We ran DFT-PBEsol on CuGeSiP<sub>3</sub> (space group Cm) ((100) in-plane biaxial strain of -1.5%) and found that its mean density of states in a window of roughly ±0.4 eV centred on E<sub>F</sub> is 0.197 states/eV per atom, its strain energy is 4.595 meV/atom and its mean in-plane stress σ<sub>∥</sub> (positive = tensile) is -2.701 GPa.
When Sn<sub>3</sub>ZrO (space group Pm-3m) is calculated with vdW-DF2, the cell volume per atom is 23.9 Å³ per atom.
When Mg2PN3 (space group Cmc21) (-1.2% biaxial strain in the (100) plane) is calculated with DFT-PBEsol, the m<sub>h</sub>* (harmonic average over directions) is 1.141 m_0, the strain energy is 2.842 meV/atom and the mean in-plane stress σ<sub>∥</sub> (positive = tensile) is -3.355 GPa.
When K2TaCl6 (space group Fm-3m) is calculated with DFT (LDA), the mean density of states in a window of roughly ±0.2 eV centred on E<sub>F</sub> is 0.929 states/eV per atom.
When MgHgS<sub>2</sub> (space group P3m1) is calculated with DFT-PBEsol, the stiffness matrix element C13 is 42.37 GPa, the stiffness matrix element C33 is 88.24 GPa, the stiffness matrix element C44 is 13.69 GPa, the ν<sub>H</sub> is 0.374, the longitudinal wave speed c<sub>L</sub> in a polycrystal is 3.992 km s⁻¹ and the S-wave velocity of the polycrystalline material is 1.792 km s⁻¹.
We ran r²SCAN+SOC on AgCu<sub>3</sub>Ga<sub>3</sub> (space group I4mm) and found that its mean density of states in a window of roughly ±0.2 eV centred on E<sub>F</sub> is 0.267 states/eV per atom.
When AlN (space group F-43m) (at a pressure of 3 GPa) is calculated with SCAN+rVV10 (remark: doubtful), the m<sub>h</sub>* (harmonic average over directions) is 0.691 m_0.
We ran DFT-PBEsol on Ba2InGaO5 (space group Cm) (+0.5% biaxial strain in the (001) plane) (remark: doubtful) and found that its m<sub>h</sub>* (harmonic average over directions) is 4.006 m_0.
When Fe10Ga5Sn (space group Immm) is calculated with DFT-PBEsol, the formation energy from the elements is -0.06 eV atom⁻¹.
We ran DFT-r2SCAN on V<sub>4</sub>GaPb (space group P4/mmm) and found that its mass density is 8.766 g cm⁻³, its average nearest-neighbour interatomic distance is 2.615 Å, its lattice constant a is 3.220 Å, its c is 8.782 Å and its mean Pb-site bond distance (CN = 10) is 2.891 Å.
When RbBrCl<sub>2</sub> (space group R-3m) (under biaxial strain of +2% in the (0001) plane, other dimensions fixed) is calculated with rMGGAC, the electron band mass is 1.44 m_0.
We ran DFT-PBEsol on Mg<sub>7</sub>Ga (space group P-6m2) and found that its stiffness matrix element C33 is 62.08 GPa, its stiffness matrix element C44 is 18.47 GPa, its ν<sub>H</sub> is 0.321, its longitudinal wave speed c<sub>L</sub> in a polycrystal is 5.172 km s⁻¹, its S-wave velocity of the polycrystalline material is 2.659 km s⁻¹ and its θ<sub>D</sub> from the mean sound velocity is 319.4 K.
We ran MACE-MPA-0 (machine-learned potential) on CaPdP (space group P63/mmc) and found that its formation energy from the elements is -1.02 eV atom⁻¹.
Measurements on unstrained WC (P-6m2) find a volume of 10.38 Å³/atom (300 K, diffraction). When hexagonal WC (-1.2% strain applied along the [1-100] axis) is calculated with HSEsol, the cell volume per atom is 10.1 Å³ per atom.
We ran DFT-r2SCAN on Ag2CoNiAl4 (space group P4mm) (on the lattice of Ru2CoNiAl4) and found that its bulk elastic modulus is 218 GPa.
We ran DFT-PBEsol on Mg<sub>3</sub>HfSe<sub>2</sub>Br<sub>6</sub> (space group P2<sub>1</sub>/c) and found that its formation energy from the elements is -1.36 eV atom⁻¹.
Experimentally, P2O3 (P21/m) has a volume of 16.60 Å³/atom (diffraction). When P2O3 (space group R3m) is calculated with rVV10, the cell volume per atom is 16.9 Å³ per atom.
When SrTaNO2 (space group Pmc21) (-2% uniaxial strain along [010]) is calculated with DFT-HSE06, the lattice constant a is 3.996 Å, the cell parameter along the b axis is 5.652 Å, the c is 5.783 Å, the mass density is 7.999 g cm⁻³, the average nearest-neighbour interatomic distance is 2.077 Å and the min. Ta–1NN distance is 1.886 Å.
We ran DFT-r2SCAN on Zr<sub>5</sub>Ru<sub>4</sub>Co (space group P4/mmm) (at a pressure of 3 GPa) and found that its lattice constant a is 3.237 Å, its c is 16.00 Å, its mass density is 9.105 g cm⁻³, its average nearest-neighbour interatomic distance is 2.786 Å, its min. Zr–1NN distance is 2.751 Å and its distance from Zr to its farthest first-shell neighbor is 3.237 Å.
We ran HSE12s on Ti<sub>5</sub>Ru<sub>3</sub> (space group P4/mmm) (under biaxial strain of +2.4% in the (100) plane, other dimensions fixed) and found that its mean density of states in a window of roughly ±0.2 eV centred on E<sub>F</sub> is 0.604 states/eV per atom.
When HfSi<sub>2</sub>O<sub>6</sub> (space group C222) (at a pressure of 10 GPa) is calculated with DFT-PBEsol, the electron band mass is 0.60 m_0.
We ran optB88-vdW on In<sub>4</sub>N<sub>2</sub>AsSb (space group P-4m2) (+1.5% strain applied along the [100] axis) and found that its mean density of states in a window of roughly ±0.2 eV centred on E<sub>F</sub> is 0.248 states/eV per atom.
When Mg<sub>2</sub>Ir<sub>2</sub>Ga<sub>3</sub> (space group C2/m) is calculated with DFT-r2SCAN, the min. Mg–1NN distance is 2.735 Å and the distance from Mg to its farthest first-shell neighbor is 3.332 Å.
When BaGeAs<sub>2</sub>O<sub>8</sub> (space group C2/m) (under biaxial strain of +1.6% in the (001) plane, other dimensions fixed) is calculated with HSE12, the computed E<sub>g</sub>^dir is 5.475 eV and the median energy of optical transitions is 12.68 eV.
We ran vdW-DF2 on PbCdTe<sub>2</sub> (space group Amm2) (remark: doubtful) and found that its avg. Fermi velocity v<sub>F</sub> is 3.339 10⁵ m/s.
When Ag<sub>3</sub>TaS<sub>3</sub>Te (space group R3m) is calculated with DFT-r2SCAN, the m<sub>h</sub>* (harmonic average over directions) is 0.689 m_0, the Hill shear modulus is 11.34 GPa, the VRH Young's modulus is 29.26 GPa, the stiffness matrix element C11 is 41.46 GPa and the stiffness matrix element C12 is 15.76 GPa.
We ran PET-OMAD-S (machine-learned potential) on Mo2GaC (space group R3m) and found that its cell volume per atom is 12.9 Å³ per atom.
In the lab, ZnAl2Se4 (I-4) shows a band gap of 3.52 eV (at 13 K, by optical spectroscopy, on a single crystal). We ran DD-r²SCANH on ZnAl2Se4 (space group R-3m) and found that its computed electronic band gap is 2.34 eV.
When RuCuP (space group F-43m) (cell parameters taken from RuPtP) is calculated with PET-OMat-S (machine-learned potential), the Hill shear modulus is 48.76 GPa, the VRH Young's modulus is 129.6 GPa, the stiffness matrix element C11 is 202.1 GPa, the stiffness matrix element C12 is 88.01 GPa, the stiffness matrix element C44 is 43.90 GPa and the ν<sub>H</sub> is 0.329.
In experiments on HfN (Fm-3m), a = 4.51 Å (cubic, powder) and the density is 14 g/cm³. When rock-salt HfN (space group Fm-3m) is calculated with DFT-r2SCAN, the lattice constant a is 4.525 Å, the mass density is 13.80 g cm⁻³, the average nearest-neighbour interatomic distance is 2.263 Å, the min. Hf–1NN distance is 2.263 Å and the distance from Hf to its farthest first-shell neighbor is 2.263 Å.
When La<sub>5</sub>ScSb<sub>6</sub> (space group C2/m) is calculated with DFT-r2SCAN, the cell volume per atom is 33.7 Å³ per atom.
We ran optB86b-vdW on C<sub>20</sub>H<sub>13</sub>Br<sub>2</sub>Sb (space group P-1) and found that its computed electronic band gap is 2.90 eV.